Benchmark for SrBON (P21/c)

Volume
- calculated, r2SCAN: 12.77 Å³/atom
- calculated, HSE06: 12.82 Å³/atom
- expt.: 12.76 Å³/atom (diffraction)